r2SCAN meta-GGA gives the trirutile-type MgBi2O6 (001) surface (19.6 Å film) an ionization potential of 6.86 eV.
DFT (PBEsol) gives the (10-10) surface plane of cesium lithium chromium bromide Cs2LiCrBr6 [P-3m1] (12.9 Å film) an ionization potential of 5.12 eV.
As measured, CeO2 (Fm-3m) has an ionisation energy of 8.1 eV (film, (100) face, photoelectron spectroscopy). r2SCAN+D4 predicts that the (110) surface of ceria (CeO2) [Fm-3m] (9.5 Å film) has an ionization potential of 5.01 eV.
Experimentally, SnO (P4/nmm) has an ionisation energy of 4.65 eV (film, p-type, measured in air, photoelectron spectroscopy in air). r2SCAN+D3(BJ) gives an ultrathin sheet of tetragonal SnO (3 layers) an ionization potential of 4.39 eV.
DFT (PBEsol) predicts that the (11-20) surface of Cd3Zn2SeTe4 [R3m] (4.4 Å film) has an ionization potential of 5.45 eV.
DFT-LDA predicts that an ultrathin sheet of NbSe2Cl2 [P-1] (1 layer) has an ionization potential of 5.48 eV.
vdW-DF3-opt2 predicts that the (100) surface of Cd2SeTe [P4/nmm] (8.3 Å film) has an ionization potential of 5.04 eV.
DFT (PBEsol) predicts that the (100) surface plane of lutetium scandium oxide LuScO3 [Pnma] (8.4 Å film) has an ionization potential of 5.85 eV.
Experiment gives GaSe (phase not stated) an ionisation energy of 5.4 eV. HSE12s gives a sheet of gamma′-GaSe [R-3m] (1 layer) an ionization potential of 6.38 eV.
BEEF-vdW gives the (10-11) surface of SrMg2As2 [P-3m1] (6.8 Å film) an ionization potential of 4.10 eV.
DFT (PBEsol) predicts that the (100) surface of Ga2O3 [Pbcn] (7.4 Å film) has an ionization potential of 6.61 eV.
In the lab, SnS (Pnma) shows an ionisation energy of 4.71 eV (single crystal, 300 K, XPS). HISS gives the (001) surface plane of tin sulfide SnS [P2_12_12_1] (8.3 Å film) (remark: doubtful: the cells may differ in a second way, such as a distortion that only some of them made, so their differences needn't come from the stated change) an ionization potential of 5.56 eV.
DFT (PBEsol) gives the (100) surface plane of lithium oxide LiO3 [Imm2] (5.4 Å film) an ionization potential of 5.70 eV.
HSE06 hybrid DFT gives the (010) surface plane of calcium bismuth oxide CaBiO3 [P2_1/c] (12.0 Å film) an ionization potential of 6.06 eV.
r2SCAN+rVV10 predicts that the (001) surface plane of zinc tungsten oxide ZnWO4 [P2_1/c] (10.3 Å film) has an ionization potential of 7.59 eV.
HSE06 hybrid DFT predicts that the alpha-PbCl2-type MnF2 (010) surface (10.5 Å film) (remark: not the ground state) has an ionization potential of 7.35 eV.